Simulation summary

CdTi2O5 (Cmcm); DFT (r2SCAN); volume 14.6 Å³ per atom
IrRh<sub>3</sub> (Pm-3m), under uniaxial strain of -1.5% in the [001] direction; DFT (r2SCAN); volume 13.7 Å³ per atom
InAg<sub>5</sub> (R32); PET-MAD-S 1.6 (machine-learned potential); volume 18.1 Å³ per atom
Ir<sub>2</sub>SrAs<sub>2</sub> (I4/mmm); OFR2; volume 19.8 Å³ per atom
VGeP (I4mm); DFT (PBEsol); volume 13.2 Å³ per atom
RuCu2Al3 (P-3m1); BLYP; volume 13.9 Å³ per atom
CaLi<sub>2</sub>Br<sub>4</sub> (C2/m); rev-vdW-DF2; volume 27.6 Å³ per atom
MgCu2GeTe4 (I-42m), +3% biaxial strain in the (001) plane; DFT (r2SCAN); volume 29.1 Å³ per atom
HgF2 (Fm-3m); PET-OMAD-S (machine-learned potential); volume 14.1 Å³ per atom; vs measured: volume 14.17 Å³/atom (diffraction)
RhCo<sub>7</sub>Ta<sub>4</sub> (P-1); SevenNet-0 (machine-learned potential); volume 13.1 Å³ per atom
Al<sub>9</sub>Nb<sub>2</sub>Ti (Fmmm), at 5 gigapascals; PET-OMat-S (machine-learned potential); volume 15.3 Å³ per atom
TiCs<sub>2</sub>I<sub>6</sub> (Fm-3m); DFT (r2SCAN); volume 43.8 Å³ per atom
In<sub>2</sub>Ga<sub>2</sub>As<sub>2</sub>PSb (P2); SevenNet-l3i5 (machine-learned potential); volume 27.2 Å³ per atom
PtAg3 (Pm-3m), +2% uniaxial strain along [111]; DFT (r2SCAN); volume 16.8 Å³ per atom
Ru<sub>3</sub>Nb<sub>2</sub>Y (P4/mmm); OFR2; volume 16.9 Å³ per atom
Pt<sub>5</sub>Ir (C2/m); DFT (LDA); volume 14.6 Å³ per atom
CuC2NH2Br (P-1); PBEsol+D3; volume 12.7 Å³ per atom; vs measured: volume 13.89 Å³/atom (120 K, diffraction)
Ga<sub>2</sub>Cu<sub>2</sub>SeTe<sub>3</sub> (C2); vdW-DF-cx; volume 26.5 Å³ per atom
t-HfO<sub>2</sub>, at 5 gigapascals; PET-OMat-S+D3(BJ) (machine-learned potential); volume 10.7 Å³ per atom; vs measured: HfO2 (P21/c) at ambient pressure: volume 11.53 Å³/atom (diffraction)
Pt<sub>3</sub>Ni<sub>2</sub>Co<sub>4</sub> (C2/m); PET-OMat-S (machine-learned potential); volume 12.8 Å³ per atom
CdMgSe<sub>2</sub> (Cm); hybrid DFT (HSE06); volume 27.6 Å³ per atom
GaAl<sub>2</sub>Zn<sub>9</sub> (P-1); HISS; volume 15.5 Å³ per atom
In2BNSb2 (Cm); DFT (PBEsol); volume 21.6 Å³ per atom
Mg4SSeTe2 (P3m1); DFT (LDA); volume 27.6 Å³ per atom
Ta<sub>2</sub>NbZrGe<sub>2</sub> (P4mm); r2SCAN+SOC; volume 17.9 Å³ per atom
BaTiO3 (C2221); GAM; volume 14.2 Å³ per atom; vs measured: BaTiO3 (R3m): volume 12.84 Å³/atom (diffraction)
GeAs2Te4 (R-3m), -1.2% biaxial strain in the (0001) plane; r2SCAN+rVV10; volume 27.4 Å³ per atom
HgCd<sub>4</sub>Se<sub>5</sub> (I-4); DFT (r2SCAN); volume 29.0 Å³ per atom
CuNi<sub>2</sub>Hf (I4/mmm); r2SCAN-L; volume 13.2 Å³ per atom
In<sub>4</sub>LaCa (Imm2); vdW-DF-C09; volume 27.1 Å³ per atom
CuLa<sub>2</sub> (I4/mcm); HSEsol; volume 28.0 Å³ per atom
Cu<sub>3</sub>CaB (P4mm); r2SCAN+rVV10; volume 13.7 Å³ per atom